Calculated properties

crystal	symmetry	system	method	calculated energy band gap [eV]	observed
Ba<sub>23</sub>YBiTh<sub>7</sub>S<sub>56</sub>	Amm2	-	DFT-HSE06	2.20	-
Cu<sub>2</sub>Al<sub>2</sub>Te<sub>3</sub>Se	C2	-	DD-r2SCANH with spin-orbit coupling	2.04	-
Rb<sub>5</sub>Gd<sub>2</sub>Sc<sub>3</sub>O<sub>10</sub>	Cmcm	-	DFT-HSE06	5.02	-
Cs<sub>2</sub>TiSi<sub>2</sub>Te<sub>6</sub>	C2/m	-	r2SCAN+rVV10	0.15	-
half-Heusler TiNiGe	-	-	DFT-HSE06	0.86	-
LiAsO<sub>3</sub>	C2/m	-	DFT-PBEsol	2.43	-
NbB<sub>3</sub>O<sub>6</sub>	Pm	-	DFT-HSE06	2.15	-
In3AsP2	Cc	-	r2SCAN+rVV10	0.74	-
Li<sub>2</sub>SnTeO<sub>6</sub>	Pnn2	-	r2SCAN+rVV10	3.12	band gap 4.0 eV
CaLa2Y2W2O12	C2/m	-	G0W0 with spin-orbit coupling	3.30	-
K<sub>2</sub>Bi<sub>2</sub>Ti<sub>3</sub>O<sub>10</sub>	Aea2	-	DFT-HSE06	4.13	-
TiNbAl<sub>5</sub>Si	P4/mmm	-	DFT-r2SCAN	0.00	-
PdTi<sub>7</sub>Si<sub>16</sub>O<sub>48</sub>	P2	-	DD-r2SCANH with spin-orbit coupling	4.97	-
Zr<sub>23</sub>Al<sub>8</sub>	P4/mmm	no spin	DFT-r2SCAN	0.00	-
CdIn2GeN4	Pmn21	-	DFT-HSE06	1.44	-
Ca<sub>3</sub>Ni<sub>2</sub>GeSi<sub>3</sub>O<sub>15</sub>	C2/c	-	DFT-HSE06	1.81	-
BaMgPF	P4/nmm	-	DFT-HSE06	2.46	-
TlCaB<sub>5</sub>O<sub>10</sub>	P2<sub>1</sub>/c	-	DFT-HSE06	4.00	-
Ni2SiP3	R-3	-	DFT (LDA)	0.00	-
Rb<sub>2</sub>GdScO<sub>4</sub>	P-31m	-	r2SCAN+rVV10	3.81	-
BiAlO3	Pcca	-	DFT-HSE06	3.50	-
Be11Al2Si11P24	P1	start: r²SCAN	GW (G₀W₀@r2SCAN)	1.10	-
YCu<sub>2</sub>ScSe<sub>4</sub>	P3m1	-	DFT-HSE06	1.84	-
sulvanite Cu<sub>3</sub>VS<sub>4</sub>	-	-	DFT-HSE06	2.04	band gap 1.55 eV (powder, optical spectroscopy)